Simulation summary

formula	space group	case	method	remark	result	measured
tetragonal FeCo2NiSi8	P4/mmm, No. 123	at a pressure of 4 GPa	DFT (PBEsol)	-	volume 12.4 Å³ per atom	-
cubic CsRbPtCl6	F-43m, No. 216	at a pressure of 8 GPa	PET-MAD-S 1.6 (machine-learned potential)	without LO-TO splitting	highest zone-center phonon 373 cm⁻¹	-
tetragonal ordered W0.5Mo0.5VO5	P-4, No. 81	+2% [100] uniaxial strain, lateral dimensions fixed	PET-OMat-S+D3(BJ) (machine-learned potential)	-	energy relative to the unstrained cell 2.052 meV/atom; uniaxial stress, positive in tension 2.520 GPa	-
La2Ti2O7	Cmc21	-0.5% biaxial strain in the (010) plane	SevenNet-l3i5+D3(BJ) (machine-learned potential)	-	volume 12.6 Å³ per atom	unstrained La2Ti2O7 (P21): volume 12.65 Å³/atom (diffraction)
monoclinic PbSi5Ge4C2	Cm, No. 8	-	r2SCAN meta-GGA	-	volume 18.7 Å³ per atom	-
hexagonal dinickel silicide	P-62m, No. 189	at a pressure of 5 GPa	DFT (PBEsol)	-	lattice constant a 6.356 Å; lattice constant c 2.684 Å; density 7.716 g/cm³; mean distance to the nearest neighbour 2.307 Å; mean distance from the Ni site to its first shell of neighbours 2.422 Å	Ni2Si (Pnma) at ambient pressure: density 7.2 g/cm³ (290 K)
CaNi4Al8	I4/mmm	-	DFT (PBE)	-	largest spin moment on one atom 0.000 μB	-
rhombohedral ordered Si0.5Ge0.4Sn0.1	R3m, No. 160	-	PET-OMAD-S (machine-learned potential)	-	elastic constant C44 31.60 GPa; Poisson's ratio (Hill average) 0.279; Vickers hardness (empirical estimate) 5.580 GPa; longitudinal speed of sound in a polycrystal 5.429 km/s; transverse speed of sound in a polycrystal 3.007 km/s; elastic Debye temperature 354.2 K	-
Li2Lu	Fd-3m	-	WC	-	lowest optical phonon at the zone centre (negative if imaginary) 86.16 cm⁻¹	-
Hf2TaNbN4	P3m1	P3m1 order with 20% unlike pairs	r2SCAN meta-GGA	-	volume 11.1 Å³ per atom	-
hexagonal BiSbSe4	P-6m2, No. 187	-	PBE+D3(BJ)	-	volume 25.8 Å³ per atom	-
MoSn3S8	R-3m	-	PET-MAD-S 1.6 (machine-learned potential)	without LO-TO splitting	highest zone-center phonon 338 cm⁻¹	-